| formula | symmetry | system | experiment | theory | cell volume per atom [Å3/atom] |
|---|---|---|---|---|---|
| Ta2O5 | Cmmm | started as Cmmm | Ta2O5 (Pmmm): volume = 12.73 Å³/atom (diffraction) | PBEsol | 14 |
| Cu2HgSnSeTe3 | Cm | - | - | N12 | 29 |
| LuNb2Al4 | I4/mmm | - | - | r2SCAN | 18 |
| CaCo2Ge2 | I4/mmm | - | - | r2SCAN | 16 |
| Pb2SnHg2Se5 | I4mm | - | - | r2SCAN | 27 |
| Ba2Cu2AsSbF2 | P4mm | - | - | r2SCAN | 22 |
| NiB4 | R-3m | ε_biax = -0.8% in the (0001) plane | - | OFR2 | 7 |
| TaNb3As2N2 | Cm | - | - | PBEsol | 14 |
| BT2 | C2/m | - | volume = 12.68 Å³/atom (diffraction) | SevenNet-l3i5 (machine-learned potential) | 13 |
| N-diniobium pentoxide | - | - | Nb2O5 (C2/c): volume = 11.91 Å³/atom (diffraction) | r2SCAN | 14 |
| PdAuBi2 | P-3m1 | under 2 GPa | - | SevenNet-l3i5 (machine-learned potential) | 24 |
| Ru4Al5Ge | Cmmm | - | - | rMS-RPBEl | 14 |